DFT results

With r2SCAN, we obtain for TaRuRhIr [Pmmm, no. 47] a bare plasma frequency ωpl of 5.99 eV, a √⟨v_F²⟩ of 5.32 ×10⁵ m/s, a ρ0 × λ of 7.99 ×10⁻¹⁶ Ω m², a lowest plasma frequency ωp of 5.48 eV, a largest principal value of ωp of 6.55 eV and a resistivity × MFP along the best axis of 6.98 ×10⁻¹⁶ Ω m².

Calculations on EuFe₂As₂ [I4/mmm, no. 139] with r2SCAN yield a bare plasma frequency ωpl of 1.33 eV, a √⟨v_F²⟩ of 2.60 ×10⁵ m/s, a ρ0 × λ of 75.9 ×10⁻¹⁶ Ω m², a lowest plasma frequency ωp of 1.29 eV, a largest principal value of ωp of 1.42 eV and a resistivity × MFP along the best axis of 74.5 ×10⁻¹⁶ Ω m². Measurements on EuFe2As2 (I4/mmm) find a plasma energy of 1.74 eV (single crystal, in the basal plane, 295 K, Drude-Lorentz fit of ab-plane optical conductivity).

With r2SCAN, we obtain for SrNiBN [P4/nmm, no. 129] a rigidity modulus of 62.9 GPa, a Young's modulus of 160 GPa, a lateral contraction ratio ν of 0.27, a ρ of 5.40 g/cc, a bulk modulus of 114 GPa and an AU of 0.35.

Calculations on Mg6AgAl2 [P-62m] with r2SCAN yield a bare plasma frequency ωpl of 5.67 eV, a √⟨v_F²⟩ of 8.19 ×10⁵ m/s, a ρ0 × λ of 13.3 ×10⁻¹⁶ Ω m², a lowest plasma frequency ωp of 5.18 eV, a largest principal value of ωp of 6.55 eV and a resistivity × MFP along the best axis of 11.0 ×10⁻¹⁶ Ω m².

With r2SCAN+rVV10, we obtain for PmHBr₂ [R3m, no. 160] a volume per atom of 23.6 Å3/atom.

Calculations on LaZrNi10 [Pmmm] with r2SCAN yield a Ni 3d electron count per atom (filled states) of 8.8 and a barycentre of the filled part of the Ni 3d band referenced to the Fermi energy of -2.04 eV.

With r2SCAN+rVV10, we obtain for Ca3TeSe2 [Immm] a ΔHf of -2.17 eV per atom.

Calculations on CaAgPO₄ [Cmcm, no. 63] with r2SCAN yield a splitting of the top two valence bands of 0.00 eV.

Calculations on Sr₆Sn₂NS [Fm-3m, no. 225] with r2SCAN+rVV10 yield an optical reflectivity R at 450 nm of 31 %, an optical reflectivity R at 550 nm of 34 %, an optical reflectivity R at 633 nm of 30 % and an optical reflectivity R at 650 nm of 29 %.

With r2SCAN+rVV10, we obtain for Na3LiBr4 [Cmmm] a conduction-band effective mass of 0.34 m0.

Calculations on La₅Zn₂N₂ [Ima2, no. 46] with r2SCAN+rVV10 yield a Bader volume averaged over La sites of 26.5 Å3, a Bader volume averaged over Zn sites of 37.0 Å3 and a Bader volume averaged over N sites of 17.5 Å3.

Calculations on NiPdSi₂ [P2₁/m, no. 11] with r2SCAN yield a Ni 3d electron count per atom (filled states) of 8.9, a barycentre of the filled part of the Ni 3d band referenced to the Fermi energy of -2.97 eV, a Pd 4d electron count per atom (filled states) of 9.2, a barycentre of the filled part of the Pd 4d band referenced to the Fermi energy of -4.66 eV, a Si 3p electron count per atom (filled states) of 2.8 and a barycentre of the filled part of the Si 3p band referenced to the Fermi energy of -4.51 eV.

Calculations on Ta4OTe9I4 [C2/c] with r2SCAN+rVV10 yield a shortest Ta–O distance of 1.97 Å, a minimum Te–Te interatomic distance of 2.72 Å, a shortest Ta–I distance of 2.80 Å and a shortest O–Te distance of 2.83 Å.

With r2SCAN, we obtain for Pd5Au6Bi [Immm] a colour parameter L* of 82, a CIELAB a* of 1, a CIELAB yellow-blue coordinate b* of 6 and a colour coordinate C* (CIELAB) of 6.

Calculations on LaCe₃Ac₄N₈ [R-3m, no. 166] with r2SCAN yield an electronic DOS at the Fermi energy of 0.64 per eV per atom.

Calculations on Y₂Pt₃AgSi₄ [P-4m2, no. 115] with r2SCAN yield an electronic DOS at the Fermi energy of 0.35 per eV per atom.

Calculations on Ta₂CrB₆ [P6/mmm, no. 191] with r2SCAN yield a tantalum electric field gradient (Vzz) of 9.39 ×10²¹ V/m², a η of the EFG at Ta of 0.00, an absolute value of eQV_zz/h at the tantalum nucleus of 720 MHz, a highest Ta NQR frequency of 154 MHz, a chromium electric field gradient (Vzz) of 3.05 ×10²¹ V/m² and a η of the EFG at Cr of 0.00.

Calculations on MoFeP₂ [P6₃/mmc, no. 194] with r2SCAN yield a Mo 4d electron count per atom (filled states) of 5.5, a barycentre of the filled part of the Mo 4d band referenced to the Fermi energy of -3.42 eV, a Fe 3d electron count per atom (filled states) of 6.9, a barycentre of the filled part of the Fe 3d band referenced to the Fermi energy of -2.80 eV, a P 3p electron count per atom (filled states) of 3.6 and a barycentre of the filled part of the P 3p band referenced to the Fermi energy of -4.83 eV.

With r2SCAN+rVV10 shifted to the HSE06 gap, we obtain for Ba₂AsBr [R-3m, no. 166] a static index of refraction (electronic only) of 2.37, a high-frequency dielectric constant of 5.62, a real refractive index (589 nm) of 2.73, an optical birefringence (λ → ∞) of 0.024, a Δn at 589 nm of 0.020 and an energy at which direct absorption first reaches 1 per micrometre of 1.79 eV.

With r2SCAN, we obtain for Rb₂Ni₂NpS₄ [C2/m, no. 12] a shortest Ni–S distance of 2.31 Å, a shortest Np–S distance of 2.73 Å and a shortest Rb–S distance of 3.32 Å.

With r2SCAN+rVV10, we obtain for Ba₆Se₃SCl₂ [C2/m, no. 12] a ρ × λ (worst axis) of 34.1 ×10⁻¹⁶ Ω m².

Calculations on CsTlNiF₆ [Imma, no. 74] with r2SCAN+U shifted to the HSE06 gap yield a RI at 589 nm (along a) of 1.61, a refractive index along the b axis at 589 nm of 1.57 and a refractive index nc at 589 nm of 1.59.

With r2SCAN, we obtain for iridium-193 Mössbauer spectra of Ra₂ScIrO₆ [Fm-3m, no. 225] an Ir Mössbauer isomer shift with respect to iridium metal of -0.33 mm/s and a Mössbauer quadrupole splitting of iridium of 0.00 mm/s.

With r2SCAN, we obtain for NiPt₉Cu₂ [P4/mmm, no. 123] a maximum spin moment within an atomic sphere of 1.08 μB.